First-principles data

| Crystal | Symmetry | measured | Functional | Result |
|---|---|---|---|---|
| VTaO₄ | No. 166 | - | PET-OMat-S+D3(BJ) (machine-learned potential) | single-crystal elastic constant C44 158.1 GPa; ν_VRH 0.295; polycrystalline P-wave velocity 7.072 km s⁻¹; polycrystalline transverse sound velocity 3.811 km s⁻¹; elastic Debye temperature θ_D 589.0 K |
| TaNbN2 | P4/mmm | - | PET-OMat-S (machine-learned potential) | single-crystal elastic constant C44 17.21 GPa; ν_VRH 0.395 |
| Hf₃Si₃N₈ | No. 146 | - | PET-OMAD-S (machine-learned potential) | single-crystal elastic constant C44 86.13 GPa; ν_VRH 0.300; polycrystalline P-wave velocity 5.837 km s⁻¹; polycrystalline transverse sound velocity 3.122 km s⁻¹; elastic Debye temperature θ_D 459.2 K |
| Ru₃Cu₃Al₂ | No. 166 | - | SevenNet-l3i5 (machine-learned potential) | single-crystal elastic constant C44 19.36 GPa; ν_VRH 0.419; polycrystalline P-wave velocity 4.891 km s⁻¹; polycrystalline transverse sound velocity 1.821 km s⁻¹; elastic Debye temperature θ_D 257.9 K |
| NbMoN | No. 156 | - | SevenNet-l3i5 (machine-learned potential) | single-crystal elastic constant C44 60.45 GPa; ν_VRH 0.379; polycrystalline P-wave velocity 5.850 km s⁻¹; polycrystalline transverse sound velocity 2.584 km s⁻¹; elastic Debye temperature θ_D 368.8 K |
| Fe₃AlB | No. 221 | - | DFT-PBEsol | single-crystal elastic constant C44 74.67 GPa; maximum spin magnetic moment on a single atom 1.359 μ_B |
| MgHg₂S₂Se | No. 156 | - | PET-OMAD-S (machine-learned potential) | single-crystal elastic constant C44 11.52 GPa |
| Al₃PAs₂ | No. 156 | - | PET-MAD-S 1.6+D3(BJ) (machine-learned potential) | single-crystal elastic constant C44 37.08 GPa; ν_VRH 0.259; Vickers hardness H_V from an empirical formula 6.393 GPa; polycrystalline P-wave velocity 6.255 km s⁻¹; polycrystalline transverse sound velocity 3.568 km s⁻¹; elastic Debye temperature θ_D 422.7 K |
| Al (aluminium) | - | C44 = 28 GPa (fcc, single crystal, 300 K, literature measurements) | DFT-PBEsol | single-crystal elastic constant C44 33.23 GPa |
| ZrTaHf₂N₄ | No. 166 | - | PET-OMAD-S (machine-learned potential) | single-crystal elastic constant C44 195.4 GPa; ν_VRH 0.277; polycrystalline P-wave velocity 5.879 km s⁻¹; polycrystalline transverse sound velocity 3.267 km s⁻¹; elastic Debye temperature θ_D 483.8 K |
| Pt₂Cu₃ | No. 166 | - | PET-OMat-S (machine-learned potential) | single-crystal elastic constant C44 49.10 GPa; ν_VRH 0.333; polycrystalline P-wave velocity 4.376 km s⁻¹; polycrystalline transverse sound velocity 2.192 km s⁻¹; elastic Debye temperature θ_D 306.6 K |
| TiMoN₂ | No. 187 | - | PET-OMAD-S (machine-learned potential) | single-crystal elastic constant C44 179.4 GPa; ν_VRH 0.232; polycrystalline P-wave velocity 8.651 km s⁻¹; polycrystalline transverse sound velocity 5.110 km s⁻¹; elastic Debye temperature θ_D 793.1 K |